{"compound": "alpha-MoSi₂", "space_group": "I4/mmm, No. 139", "method": "vdW-DF3-opt2", "polycrystalline shear modulus G [GPa]": 182, "effective isotropic Young modulus Y [GPa]": 422, "aggregate Poisson's ratio": 0.161, "elastic tensor component C11 [GPa]": 398, "elastic tensor component C12 [GPa]": 112, "elastic tensor component C13 [GPa]": 88.4, "expt.": "shear modulus 162.9 GPa (tetragonal, 298 K, about 95% dense, 5.966 g/cc), Young's modulus 407 GPa (ceramic, sintered), Poisson's ratio 0.167 (tetragonal, sample density 6.041 g/cm3, about 97% dense), C11 417 GPa, C12 115 GPa (C11b, single crystal, 0 K values), C13 87.5 GPa (C11b, single crystal, 0 K values)"}
{"compound": "AlN", "method": "revTPSS", "polycrystalline shear modulus G [GPa]": 120, "effective isotropic Young modulus Y [GPa]": 300, "aggregate Poisson's ratio": 0.251, "elastic tensor component C11 [GPa]": 381, "elastic tensor component C12 [GPa]": 136, "elastic tensor component C13 [GPa]": 105, "expt.": "shear modulus 131 GPa (ceramic, average over several tests, plate impact tests), Young's modulus 310 GPa (ceramic, 99.8% purity), Poisson's ratio 0.25 (ceramic, 298 K), C11 411 GPa (wurtzite, single crystal, Brillouin scattering), C12 140 GPa (hexagonal, single crystal, extracted by fitting measured SAW data, surface acoustic wave velocities), C13 101 GPa (wurtzite)"}
{"compound": "rock-salt SrTe", "space_group": "Fm3̄m, No. 225", "method": "r2SCANh", "polycrystalline shear modulus G [GPa]": 22.7, "effective isotropic Young modulus Y [GPa]": 55.9, "aggregate Poisson's ratio": 0.234, "elastic tensor component C11 [GPa]": 82.5, "elastic tensor component C12 [GPa]": 11.3, "elastic tensor component C13 [GPa]": 11.3}
{"compound": "C15 Cr₂Nb", "space_group": "Fd3̄m, No. 227", "method": "r2SCAN", "polycrystalline shear modulus G [GPa]": 64.1, "effective isotropic Young modulus Y [GPa]": 177, "aggregate Poisson's ratio": 0.379, "elastic tensor component C11 [GPa]": 312, "elastic tensor component C12 [GPa]": 209, "elastic tensor component C13 [GPa]": 209, "expt.": "shear modulus 81.7 GPa (experiment quoted from Thoma et al. 1997), Young's modulus 220 GPa (Laves), Poisson's ratio 0.34 (experiment quoted from Chu et al. 1995)"}
{"compound": "zircon-type HoO₄V", "method": "vdW-DF3-opt2", "polycrystalline shear modulus G [GPa]": 53.2, "effective isotropic Young modulus Y [GPa]": 142, "aggregate Poisson's ratio": 0.335, "elastic tensor component C11 [GPa]": 263, "elastic tensor component C12 [GPa]": 52.1, "elastic tensor component C13 [GPa]": 88.8, "expt.": "C11 246.4 GPa"}
{"compound": "C₄HgK₂N₄", "space_group": "Fd3̄m, No. 227", "method": "PBE", "polycrystalline shear modulus G [GPa]": 3.36, "effective isotropic Young modulus Y [GPa]": 9.37, "aggregate Poisson's ratio": 0.395, "elastic tensor component C11 [GPa]": 20.6, "elastic tensor component C12 [GPa]": 12.1, "elastic tensor component C13 [GPa]": 12.1}
{"compound": "hexagonal close-packed Zr", "method": "optB86b-vdW", "polycrystalline shear modulus G [GPa]": 33.0, "effective isotropic Young modulus Y [GPa]": 89.0, "aggregate Poisson's ratio": 0.349, "elastic tensor component C11 [GPa]": 148, "elastic tensor component C12 [GPa]": 68.4, "elastic tensor component C13 [GPa]": 70.9, "expt.": "shear modulus 35 GPa (hcp), Young's modulus 92 GPa, Poisson's ratio 0.34 (298 K), C11 143.4 GPa (hcp, single crystal, 298 K), C12 74 GPa (experimental value quoted from Landolt-Börnstein), C13 67 GPa (single crystal)"}
{"compound": "AlLiO₆Si₂", "space_group": "C2/c, No. 15", "method": "rVV10", "polycrystalline shear modulus G [GPa]": 76.2, "effective isotropic Young modulus Y [GPa]": 193, "aggregate Poisson's ratio": 0.265, "elastic tensor component C11 [GPa]": 212, "elastic tensor component C12 [GPa]": 88.7, "elastic tensor component C13 [GPa]": 103, "expt.": "shear modulus 72 GPa (spodumene, single crystal, 298 K, isotropic average), Poisson's ratio 0.26 (spodumene, isotropic Voigt-Reuss-Hill average from single-crystal elastic constants); AlLiO6Si2 (keatite type, P41212): Young's modulus 118 GPa (ceramic)"}
{"compound": "alpha-O₈W₂Zr", "method": "r2SCAN", "polycrystalline shear modulus G [GPa]": 32.3, "effective isotropic Young modulus Y [GPa]": 87.5, "aggregate Poisson's ratio": 0.353, "elastic tensor component C11 [GPa]": 155, "elastic tensor component C12 [GPa]": 72.0, "elastic tensor component C13 [GPa]": 72.0, "expt.": "C11 128.4 GPa (alpha, cubic, 300 K, resonant ultrasound), C12 75.5 GPa (0 K, resonant ultrasound)"}
{"compound": "MgCr2O4", "space_group": "Cmcm", "method": "r2SCAN0", "polycrystalline shear modulus G [GPa]": 115, "effective isotropic Young modulus Y [GPa]": 293, "aggregate Poisson's ratio": 0.276, "elastic tensor component C11 [GPa]": 449, "elastic tensor component C12 [GPa]": 119, "elastic tensor component C13 [GPa]": 75.7}
{"compound": "AlC₃Nb₄ MAX phase", "method": "r2SCAN+D4", "polycrystalline shear modulus G [GPa]": 156, "effective isotropic Young modulus Y [GPa]": 382, "aggregate Poisson's ratio": 0.223, "elastic tensor component C11 [GPa]": 448, "elastic tensor component C12 [GPa]": 131, "elastic tensor component C13 [GPa]": 137, "expt.": "shear modulus 127 GPa (413 MAX phase), Young's modulus 306 GPa, Poisson's ratio 0.2 (413 MAX phase)"}
{"compound": "hcp Co", "method": "vdW-DF-cx", "polycrystalline shear modulus G [GPa]": 119, "effective isotropic Young modulus Y [GPa]": 306, "aggregate Poisson's ratio": 0.287, "elastic tensor component C11 [GPa]": 405, "elastic tensor component C12 [GPa]": 188, "elastic tensor component C13 [GPa]": 128, "expt.": "shear modulus 77.47 GPa (averaged experimental value referred to 0 K), Young's modulus 215 GPa (α (hexagonal), 293 K), Poisson's ratio 0.32 (α (hexagonal)), C11 307 GPa (hcp, 298 K), C12 165 GPa (hcp, single crystal, 298 K, adiabatic), C13 103 GPa (hcp)"}
{"compound": "B2 CoAl", "space_group": "Pm-3m", "method": "B3LYP", "polycrystalline shear modulus G [GPa]": 117, "effective isotropic Young modulus Y [GPa]": 269, "aggregate Poisson's ratio": 0.152, "elastic tensor component C11 [GPa]": 266, "elastic tensor component C12 [GPa]": 60.8, "elastic tensor component C13 [GPa]": 60.8, "expt.": "Young's modulus 300 GPa (B2, 250 K)"}
{"compound": "zircon-type DyO₄V", "method": "PBE", "polycrystalline shear modulus G [GPa]": 49.8, "effective isotropic Young modulus Y [GPa]": 132, "aggregate Poisson's ratio": 0.329, "elastic tensor component C11 [GPa]": 231, "elastic tensor component C12 [GPa]": 44.6, "elastic tensor component C13 [GPa]": 82.8, "expt.": "C11 242 GPa, C12 50 GPa (tetragonal I4_1/amd, 298 K, Brillouin scattering)"}
{"compound": "CrGe₂LiO₆", "space_group": "P2₁/c, No. 14", "method": "r2SCAN", "polycrystalline shear modulus G [GPa]": 64.2, "effective isotropic Young modulus Y [GPa]": 161, "aggregate Poisson's ratio": 0.257, "elastic tensor component C11 [GPa]": 204, "elastic tensor component C12 [GPa]": 85.5, "elastic tensor component C13 [GPa]": 69.8}
{"compound": "AlBeHO₅Si", "space_group": "P2₁/c, No. 14", "method": "vdW-DF-cx", "polycrystalline shear modulus G [GPa]": 92.2, "effective isotropic Young modulus Y [GPa]": 228, "aggregate Poisson's ratio": 0.237, "elastic tensor component C11 [GPa]": 274, "elastic tensor component C12 [GPa]": 81.1, "elastic tensor component C13 [GPa]": 96.7}
{"compound": "monticellite (CaMgO₄Si)", "method": "optB86b-vdW", "polycrystalline shear modulus G [GPa]": 56.3, "effective isotropic Young modulus Y [GPa]": 144, "aggregate Poisson's ratio": 0.275, "elastic tensor component C11 [GPa]": 149, "elastic tensor component C12 [GPa]": 77.3, "elastic tensor component C13 [GPa]": 59.9, "expt.": "shear modulus 55.2 GPa (monticellite (olivine), single crystal, 298 K, isotropic average)"}
{"compound": "hexagonal close-packed Tl", "method": "HSE06+D3", "polycrystalline shear modulus G [GPa]": 9.04, "effective isotropic Young modulus Y [GPa]": 25.3, "aggregate Poisson's ratio": 0.398, "elastic tensor component C11 [GPa]": 46.9, "elastic tensor component C12 [GPa]": 37.3, "elastic tensor component C13 [GPa]": 33.8, "expt.": "shear modulus 2.71 GPa, Young's modulus 8 GPa (hcp), Poisson's ratio 0.428 (single crystal, Hill average of measured single-crystal constants), C11 40.8 GPa (single crystal, 300 K, ultrasonic pulse-echo), C12 35.4 GPa (single crystal, 300 K, ultrasonic pulse-echo), C13 29 GPa (single crystal, 300 K, ultrasonic pulse-echo)"}
{"compound": "Ta", "space_group": "Im-3m", "method": "optB88-vdW", "polycrystalline shear modulus G [GPa]": 57.1, "effective isotropic Young modulus Y [GPa]": 156, "aggregate Poisson's ratio": 0.369, "elastic tensor component C11 [GPa]": 262, "elastic tensor component C12 [GPa]": 168, "elastic tensor component C13 [GPa]": 168, "expt.": "shear modulus 69 GPa (bcc (A2)), Young's modulus 190 GPa (wire, 0.08 mm diameter), Poisson's ratio 0.342 (bcc), C11 267 GPa (bcc), C12 157 GPa (bcc, single crystal, 300 K, adiabatic)"}
{"compound": "hcp Tm", "method": "r2SCANh", "remark": "perhaps far from converged in the k-mesh", "polycrystalline shear modulus G [GPa]": 37.2, "effective isotropic Young modulus Y [GPa]": 88.5, "aggregate Poisson's ratio": 0.190, "elastic tensor component C11 [GPa]": 99.9, "elastic tensor component C12 [GPa]": 33.1, "elastic tensor component C13 [GPa]": 14.3, "expt.": "shear modulus 30.5 GPa (CRC handbook value), Young's modulus 75.5 GPa (hcp), Poisson's ratio 0.213 (298 K), C11 92.5 GPa (ultrasonic velocities at room temperature), C12 33.5 GPa (ultrasonic velocities at room temperature)"}
{"compound": "rock-salt OSr", "space_group": "Fm3̄m, No. 225", "method": "r2SCAN+D4", "polycrystalline shear modulus G [GPa]": 60.8, "effective isotropic Young modulus Y [GPa]": 150, "aggregate Poisson's ratio": 0.237, "elastic tensor component C11 [GPa]": 188, "elastic tensor component C12 [GPa]": 48.8, "elastic tensor component C13 [GPa]": 48.8, "expt.": "shear modulus 58.7 GPa, Young's modulus 143 GPa (cubic, polycrystal, 293 K), Poisson's ratio 0.235 (isotropic average of measured elastic constants), C11 170 GPa (298 K), C12 43.5 GPa (rock salt, single crystal)"}
{"compound": "zinc-blende InAs", "space_group": "F-43m", "method": "BLYP", "polycrystalline shear modulus G [GPa]": 23.8, "effective isotropic Young modulus Y [GPa]": 59.5, "aggregate Poisson's ratio": 0.249, "elastic tensor component C11 [GPa]": 61.0, "elastic tensor component C12 [GPa]": 28.7, "elastic tensor component C13 [GPa]": 28.7, "expt.": "shear modulus 28 GPa, Young's modulus 76 GPa (polycrystal), Poisson's ratio 0.3, C11 83.3 GPa, C12 45.26 GPa (single crystal, 293 K)"}
{"compound": "cubic F₂Sr", "method": "r2SCANh", "polycrystalline shear modulus G [GPa]": 36.0, "effective isotropic Young modulus Y [GPa]": 93.2, "aggregate Poisson's ratio": 0.294, "elastic tensor component C11 [GPa]": 129, "elastic tensor component C12 [GPa]": 48.4, "elastic tensor component C13 [GPa]": 48.4, "expt.": "shear modulus 34.91 GPa (fluorite, 295 K, Hill average of single-crystal constants, ultrasonic pulse), Young's modulus 88 GPa (298 K), Poisson's ratio 0.288 (260 K, Hill average of single-crystal elastic constants), C11 123.5 GPa (fluorite, single crystal, 300 K, ultrasonic), C12 45 GPa (cubic, single crystal, 298 K)"}
{"compound": "B₆Ce", "space_group": "Pm3̄m, No. 221", "method": "vdW-DF-cx", "polycrystalline shear modulus G [GPa]": 121, "effective isotropic Young modulus Y [GPa]": 294, "aggregate Poisson's ratio": 0.219, "elastic tensor component C11 [GPa]": 488, "elastic tensor component C12 [GPa]": 17.2, "elastic tensor component C13 [GPa]": 17.2, "expt.": "C11 472 GPa (experiment of Nakamura et al. 1994), C12 16 GPa (CsCl-type)"}
{"compound": "smithsonite (CO₃Zn)", "method": "vdW-DF3-opt2", "polycrystalline shear modulus G [GPa]": 54.9, "effective isotropic Young modulus Y [GPa]": 144, "aggregate Poisson's ratio": 0.312, "elastic tensor component C11 [GPa]": 252, "elastic tensor component C12 [GPa]": 112, "elastic tensor component C13 [GPa]": 79.0}
{"compound": "hcp Cd", "method": "r2SCANh", "polycrystalline shear modulus G [GPa]": 29.0, "effective isotropic Young modulus Y [GPa]": 73.7, "aggregate Poisson's ratio": 0.269, "elastic tensor component C11 [GPa]": 128, "elastic tensor component C12 [GPa]": 42.0, "elastic tensor component C13 [GPa]": 36.9, "expt.": "shear modulus 24.5 GPa (hcp (Mg type)), Young's modulus 55 GPa (hcp, average), Poisson's ratio 0.3 (hexagonal, polycrystal), C11 121 GPa (hexagonal, single crystal, 293 K, ultrasonic), C12 40.4 GPa (hcp, single crystal, 298 K), C13 40 GPa (single crystal)"}
{"compound": "chalcopyrite As₂CdGe", "method": "BEEF-vdW", "polycrystalline shear modulus G [GPa]": 25.7, "effective isotropic Young modulus Y [GPa]": 65.6, "aggregate Poisson's ratio": 0.275, "elastic tensor component C11 [GPa]": 74.4, "elastic tensor component C12 [GPa]": 36.1, "elastic tensor component C13 [GPa]": 37.9, "expt.": "shear modulus 29.5 GPa, Young's modulus 76.2 GPa, Poisson's ratio 0.32, C11 98 GPa (single crystal), C12 60.5 GPa (single crystal), C13 59.7 GPa (chalcopyrite, single crystal, 290 K, ultrasonic wave velocity)"}
{"compound": "tetragonal rutile O₂Sn", "method": "HSE06", "polycrystalline shear modulus G [GPa]": 101, "effective isotropic Young modulus Y [GPa]": 262, "aggregate Poisson's ratio": 0.294, "elastic tensor component C11 [GPa]": 259, "elastic tensor component C12 [GPa]": 174, "elastic tensor component C13 [GPa]": 156, "expt.": "shear modulus 101.7 GPa, Young's modulus 262 GPa (single crystal, Voigt-Reuss-Hill average of ultrasonic elastic constants), Poisson's ratio 0.29 (298 K), C11 261.7 GPa (cassiterite (rutile structure), 298 K), C12 177.2 GPa (single crystal), C13 155.5 GPa (cassiterite (rutile structure), 298 K)"}
{"compound": "corundum-type Ti2O3", "space_group": "R-3c", "method": "PBE+D3", "polycrystalline shear modulus G [GPa]": 88.0, "effective isotropic Young modulus Y [GPa]": 234, "aggregate Poisson's ratio": 0.327, "elastic tensor component C11 [GPa]": 343, "elastic tensor component C12 [GPa]": 170, "elastic tensor component C13 [GPa]": 169, "expt.": "shear modulus 94.5 GPa, Poisson's ratio 0.303 (α-Al2O3 type, 300 K, Hill average of single-crystal constants, ultrasonic pulse)"}
{"compound": "cubic BaF2", "space_group": "Fm-3m", "method": "optB86b-vdW", "polycrystalline shear modulus G [GPa]": 24.4, "effective isotropic Young modulus Y [GPa]": 64.4, "aggregate Poisson's ratio": 0.319, "elastic tensor component C11 [GPa]": 91.8, "elastic tensor component C12 [GPa]": 43.2, "elastic tensor component C13 [GPa]": 43.2, "expt.": "shear modulus 25 GPa (cubic, 293 K, polycrystal average from single-crystal data), Young's modulus 66.8 GPa (298 K, Hill average of single-crystal elastic constants), Poisson's ratio 0.309 (fluorite, 298 K, Hill average, pulse superposition), C11 89.5 GPa (cubic, single crystal, 298 K, adiabatic), C12 40 GPa (CaF2 type, single crystal, 298 K)"}
{"compound": "AlCaF₆Li", "space_group": "P3̄1c, No. 163", "method": "optB86b-vdW", "polycrystalline shear modulus G [GPa]": 38.2, "effective isotropic Young modulus Y [GPa]": 97.2, "aggregate Poisson's ratio": 0.272, "elastic tensor component C11 [GPa]": 120, "elastic tensor component C12 [GPa]": 42.5, "elastic tensor component C13 [GPa]": 51.8, "expt.": "Young's modulus 110 GPa (single crystal)"}
{"compound": "FeV2O4", "space_group": "Fd-3m", "method": "optB88-vdW", "polycrystalline shear modulus G [GPa]": 41.5, "effective isotropic Young modulus Y [GPa]": 116, "aggregate Poisson's ratio": 0.398, "elastic tensor component C11 [GPa]": 229, "elastic tensor component C12 [GPa]": 169, "elastic tensor component C13 [GPa]": 169}